Simulation summary

Rb3Ba2NpS6 in C2/m by r²SCAN+rVV10 → nearest neighbours (Np–S) 2.64 Å, nearest neighbours (Ba–S) 3.13 Å, nearest neighbours (Rb–S) 3.26 Å
monoclinic C₁₇H₂₀O in Cc, no. 9 by r²SCAN+rVV10 → formation energy -0.1 eV per atom
YVO4 in Cmcm by DFT (r2SCAN) → gap slope with pressure -0.8 meV/GPa, calculated gap slope with log volume 0.05 eV, calculated least direct gap slope with log volume -0.29 eV, hydrostatic bulk modulus 63.4 GPa; vs experiment: YVO4 (I41/amd): pressure slope of the gap = 18.7 meV/GPa (by optical absorption, on a single crystal), bulk modulus = 138 GPa
orthorhombic LaMg₄Rh in Pmma, no. 51 by DFT (r2SCAN) → field gradient Vzz (La) 7.46 ×10²¹ V/m², field gradient's asymmetry (La) 0.83, quadrupole coupling size (La) 37.2 MHz, highest NQR line (La) 7.38 MHz, field gradient Vzz (Rh) 14.0 ×10²¹ V/m², field gradient's asymmetry (Rh) 0.20